At the PET-OMAD-S (machine-learned potential) level, monoclinic Zn₂GeSiN₄ (space group Pc, #7) shows a bulk modulus K of 187 GPa.
According to rVV10, S on the N site (next to 6 W) in hexagonal TaW₂N₃ (space group P6̄m2, #187) (substitution level 1/12) (remark: doubtful: it includes the strain energy of another functional's geometry) has a substitution energy of 1.58 eV.
When the (110) surface of ZnTe (F-43m) is measured, the ionisation energy is 5.75 eV ((110) face). At the LDA level, the (110) surface of sphalerite ZnTe (film 10.9 angstroms in thickness) shows an ionisation energy of 5.29 eV.
According to PBE, monoclinic Ge₃Si₂C (space group Cm, #8) has a D(E) averaged from about 0.4 eV below to about 0.4 eV above EF of 0.094 states/eV per atom.
At the rVV10 level, Ge2SSe (space group Pmn21) shows a unit-cell parameter a of 3.829 Å, a b of 11.01 Å and a lattice constant c of 4.496 Å.
At the SevenNet-0 (machine-learned potential) level, rhombohedral AgCuAl₂ (space group R3m, #160) shows a bulk modulus K of 107 GPa.
At the PBEsol level, a neutral missing Na atom in rhombohedral Na₂Li₄InSb (space group R3̄m, #166) (32-atom simulation cell) shows a mean outward relaxation of the nearest neighbours around the defect of -0.175 Å and a max. displacement of host atoms of 0.731 Å.
According to r²SCAN+rVV10, Bi on the Se site in CdI2-type HfSe₂ (substitution level 1/18) (remark: doubtful: it includes the strain energy of another functional's geometry) has a substitution energy of 3.21 eV.
Experiment gives In (I4/mmm) a work function of 4.15 eV (polycrystal). At the PBEsol level, the (0001) surface of hexagonal In (space group P6₃/mmc, #194) (film 19.0 angstroms in thickness) shows an electron work function of 3.93 eV.
At the PBE level, the (110) surface of BC8 Ge (7.3 Å film with H-terminated surfaces) (remark: doubtful: it includes the strain energy of another functional's geometry) shows a surface energy γ relative to the bulk crystal and gas-phase H₂ of 0.436 J/m².
According to PET-OMat-S (machine-learned potential), I on the Te site (site 2 of 2) in rhombohedral Ge₂TeSe (space group R3m, #160) (substitution level 1/8) has a substitution energy of 0.26 eV.
In the lab, Fe2O3 (R-3c) shows a volume of 10.06 Å³/atom (diffraction). According to PBE, rhombohedral Fe₂O₃ (space group R3̄c, #167) has a volume per atom of 8.8 A^3/atom.